DFT results

Compound  Space group  Case  Functional  Result  experiment
Sn₃CuAu₂  #193  -  DFT (PBEsol)  lattice parameter a 7.366 Å; unit-cell parameter c 5.393 Å; theoretical density 10.66 g/cm³; nearest-neighbor distance averaged over all atoms 2.685 Å; shortest Cu–neighbor distance in the first coordination shell 2.680 Å; d_max from Cu to its first coordination shell 2.696 Å  -
shandite-type Pb₂Ni₃Se₂  #166  -  DFT (PBEsol)  lattice parameter a 5.573 Å; unit-cell parameter c 14.23 Å; theoretical density 9.743 g/cm³; nearest-neighbor distance averaged over all atoms 2.438 Å; shortest Ni–neighbor distance in the first coordination shell 2.283 Å; d_max from Ni to its first coordination shell 2.283 Å  a = 5.617, c = 14.286 Å (diffraction)
β-silver orthovanadate  -  -  DFT (r2SCAN)  lattice parameter a 4.972 Å; unit-cell parameter c 9.817 Å; theoretical density 6.002 g/cm³; nearest-neighbor distance averaged over all atoms 1.946 Å  -
Ta3NbC4  Pmmm  -  DFT (PBE)  lattice parameter a 3.173 Å; b-axis lattice constant 4.466 Å; unit-cell parameter c 6.345 Å; theoretical density 12.63 g/cm³; nearest-neighbor distance averaged over all atoms 2.233 Å  -
AlNbN₂  #164  under biaxial strain of +1.2% in the (0001) plane  DFT (PBE)  lattice parameter a 2.942 Å; unit-cell parameter c 5.335 Å; theoretical density 6.142 g/cm³; nearest-neighbor distance averaged over all atoms 2.112 Å; shortest N–neighbor distance in the first coordination shell 2.061 Å; d_max from N to its first coordination shell 2.266 Å  -
Ni₂GeSi  #26  +3% axial strain in the [001] direction  DFT (PBE)  lattice parameter a 3.349 Å; b-axis lattice constant 5.736 Å; unit-cell parameter c 5.452 Å; theoretical density 6.916 g/cm³; nearest-neighbor distance averaged over all atoms 2.331 Å; shortest Si–neighbor distance in the first coordination shell 2.303 Å  -
HfSSe  P3m1  -3.6% biaxial strain in the (0001) plane  PBE+D3(BJ)  lattice parameter a 3.528 Å; unit-cell parameter c 5.987 Å; theoretical density 7.449 g/cm³; nearest-neighbor distance averaged over all atoms 2.557 Å; shortest S–neighbor distance in the first coordination shell 2.514 Å; d_max from S to its first coordination shell 2.514 Å  -
Mo₂NbTi  #44  -0.8% axial strain in the [100] direction  DFT (r2SCAN)  lattice parameter a 3.162 Å; b-axis lattice constant 4.470 Å; unit-cell parameter c 9.208 Å; theoretical density 8.488 g/cm³; nearest-neighbor distance averaged over all atoms 2.708 Å; shortest Ti–neighbor distance in the first coordination shell 2.740 Å  -
Zn₄Cd₂PbSnTe₈  #6  under biaxial strain of +1.2% in the (010) plane  DFT (r2SCAN)  lattice parameter a 8.964 Å; b-axis lattice constant 4.405 Å; unit-cell parameter c 13.60 Å; theoretical density 5.729 g/cm³; nearest-neighbor distance averaged over all atoms 2.730 Å; shortest Te–neighbor distance in the first coordination shell 2.633 Å  -
Ni₃Co  #166  under biaxial strain of -1.5% in the (0001) plane  DFT (PBEsol)  lattice parameter a 2.408 Å; unit-cell parameter c 24.26 Å; theoretical density 9.606 g/cm³; nearest-neighbor distance averaged over all atoms 2.408 Å; shortest Ni–neighbor distance in the first coordination shell 2.408 Å; d_max from Ni to its first coordination shell 2.465 Å  -
Cr₂As  #129  under biaxial strain of -2% in the (001) plane  DFT (LDA)  lattice parameter a 3.389 Å; unit-cell parameter c 6.266 Å; theoretical density 8.254 g/cm³; nearest-neighbor distance averaged over all atoms 2.394 Å; shortest Cr–neighbor distance in the first coordination shell 2.393 Å; d_max from Cr to its first coordination shell 2.668 Å  unstrained Cr2As (P4/nmm): density 7.04 g/cm³; unstrained Cr2As (tetragonal, P4/nmm): a = 3.61, c = 6.33 Å
MgHgI4  P-4m2  -1.5% biaxial strain in the (001) plane  PBE+D3(BJ)  lattice parameter a 4.289 Å; unit-cell parameter c 12.85 Å; theoretical density 5.145 g/cm³; nearest-neighbor distance averaged over all atoms 2.783 Å; shortest I–neighbor distance in the first coordination shell 2.738 Å; d_max from I to its first coordination shell 2.828 Å  -
Zn₂CdMgO₄  #6  -  DFT (PBEsol)  lattice parameter a 5.674 Å; b-axis lattice constant 3.318 Å; unit-cell parameter c 5.725 Å; theoretical density 5.113 g/cm³; nearest-neighbor distance averaged over all atoms 1.982 Å; β angle of the conventional unit cell 92.89 degrees  -
ZnCdTe₂  #160  under biaxial strain of -3.6% in the (0001) plane  DFT (PBE)  lattice parameter a 4.356 Å; unit-cell parameter c 22.82 Å; theoretical density 5.751 g/cm³; nearest-neighbor distance averaged over all atoms 2.697 Å; shortest Cd–neighbor distance in the first coordination shell 2.790 Å; d_max from Cd to its first coordination shell 2.837 Å  -
Sr2CeWS6  P4/mmm  at 8 GPa  DFT (PBEsol)  lattice parameter a 4.804 Å; unit-cell parameter c 9.671 Å; theoretical density 5.145 g/cm³; nearest-neighbor distance averaged over all atoms 2.576 Å; shortest W–neighbor distance in the first coordination shell 2.318 Å; d_max from W to its first coordination shell 2.402 Å  -
Zn2SnGeO6  R3  -  DFT (PBE)  lattice parameter a 5.223 Å; unit-cell parameter c 13.77 Å; theoretical density 6.403 g/cm³; nearest-neighbor distance averaged over all atoms 1.968 Å  -
SbFeO3  P4mm  -  rev-vdW-DF2  lattice parameter a 3.653 Å; unit-cell parameter c 4.782 Å; theoretical density 5.869 g/cm³; nearest-neighbor distance averaged over all atoms 1.967 Å  -
AlCr₂B₂ MAB phase  -  under biaxial strain of +0.5% in the (100) plane  DFT (PBEsol)  lattice parameter a 2.896 Å; b-axis lattice constant 11.03 Å; unit-cell parameter c 2.916 Å; theoretical density 5.441 g/cm³; nearest-neighbor distance averaged over all atoms 2.013 Å; shortest Cr–neighbor distance in the first coordination shell 2.149 Å  AlCr2B2 (Cmmm): a = 2.939, b = 11.06, c = 2.971 Å (powder X-ray diffraction, on the paper's own axes)
Sn₂SbS₂I₃  #63  under biaxial strain of +3% in the (010) plane  rev-vdW-DF2  lattice parameter a 4.408 Å; b-axis lattice constant 13.74 Å; unit-cell parameter c 16.51 Å; theoretical density 5.339 g/cm³; nearest-neighbor distance averaged over all atoms 2.919 Å; shortest S–neighbor distance in the first coordination shell 2.629 Å  Sn2SbS2I3 (Cmcm): a = 4.272, b = 14.075, c = 16.46 Å (powder X-ray diffraction, on the paper's own axes); unstrained Sn2SbS2I3 (orthorhombic, Cmcm): density 5.44 g/cm³ (calculated from X-ray cell)
Co₄Cr₃B₇  #63  -  DFT (PBE)  lattice parameter a 2.935 Å; b-axis lattice constant 17.84 Å; unit-cell parameter c 8.876 Å  -
MoMgPb₂O₆  #87  under biaxial strain of -2% in the (001) plane  DFT (PBE)  lattice parameter a 5.533 Å; unit-cell parameter c 8.295 Å; theoretical density 8.247 g/cm³; nearest-neighbor distance averaged over all atoms 2.083 Å; shortest Mo–neighbor distance in the first coordination shell 1.920 Å; d_max from Mo to its first coordination shell 1.968 Å  -
Ir₂Pd₂GeSi  #187  -  DFT (PBEsol)  lattice parameter a 4.179 Å; unit-cell parameter c 5.536 Å; theoretical density 13.84 g/cm³; nearest-neighbor distance averaged over all atoms 2.516 Å  -
MnP-type iridium monosilicide  #62  -  DFT (PBE)  lattice parameter a 5.572 Å; b-axis lattice constant 3.286 Å; unit-cell parameter c 6.300 Å; theoretical density 12.68 g/cm³; nearest-neighbor distance averaged over all atoms 2.425 Å  a = 5.546 Å (powder, on the paper's own axes), density 13.067 g/cm³ (MnP type, X-ray density)
ZnMnLi₈Si₃  #161  -  DFT (PBE)  lattice parameter a 7.452 Å; unit-cell parameter c 23.61 Å  -
SnZnSc₂O₆  #187  under 4 GPa pressure  DFT (PBEsol)  lattice parameter a 3.462 Å; unit-cell parameter c 11.27 Å; theoretical density 5.251 g/cm³; nearest-neighbor distance averaged over all atoms 1.995 Å; shortest Sc–neighbor distance in the first coordination shell 2.054 Å; d_max from Sc to its first coordination shell 2.054 Å  -
hcp Hf  P63/mmc  -  DFT (PBEsol)  lattice parameter a 3.156 Å; unit-cell parameter c 4.993 Å; theoretical density 13.76 g/cm³; nearest-neighbor distance averaged over all atoms 3.091 Å; shortest Hf–neighbor distance in the first coordination shell 3.091 Å; d_max from Hf to its first coordination shell 3.156 Å  a = 3.19, c = 5.05 Å (hcp), density 13.31 g/cm³ (α, hexagonal, 293 K)
Hf₃SSe₅  #146  under biaxial strain of -0.5% in the (0001) plane  r2SCAN+D3(BJ)  lattice parameter a 6.415 Å; unit-cell parameter c 18.53 Å; theoretical density 7.259 g/cm³; nearest-neighbor distance averaged over all atoms 2.600 Å; shortest S–neighbor distance in the first coordination shell 2.529 Å; d_max from S to its first coordination shell 2.529 Å  -
Ta3Al5  Pmmm  -1% biaxial strain in the (001) plane  DFT (PBE)  lattice parameter a 3.838 Å; b-axis lattice constant 4.036 Å; unit-cell parameter c 8.384 Å; theoretical density 8.666 g/cm³; nearest-neighbor distance averaged over all atoms 2.766 Å; shortest Al–neighbor distance in the first coordination shell 2.733 Å  -
Hf₃TaN₄  #166  under 1.5 GPa pressure  DFT (r2SCAN)  lattice parameter a 3.177 Å; theoretical density 14.23 g/cm³; nearest-neighbor distance averaged over all atoms 2.237 Å; mean distance d_avg of the 6 nearest atoms from the Hf site 2.249 Å  -
WMo3S8  Pmm2  +2% biaxial strain in the (010) plane  PBE+D3(BJ)  lattice parameter a 3.212 Å; b-axis lattice constant 12.01 Å; unit-cell parameter c 5.565 Å; theoretical density 5.634 g/cm³; nearest-neighbor distance averaged over all atoms 2.414 Å; shortest Mo–neighbor distance in the first coordination shell 2.413 Å  -
Al₃CrY  #62  -  DFT (PBE)  lattice parameter a 8.468 Å; b-axis lattice constant 4.099 Å; unit-cell parameter c 10.96 Å  -
Ni₃Pt₂CoSi₆  #99  -  DFT (PBEsol)  lattice parameter a 3.228 Å; unit-cell parameter c 14.28 Å; theoretical density 8.858 g/cm³; nearest-neighbor distance averaged over all atoms 2.327 Å; shortest Si–neighbor distance in the first coordination shell 2.235 Å; d_max from Si to its first coordination shell 2.812 Å  -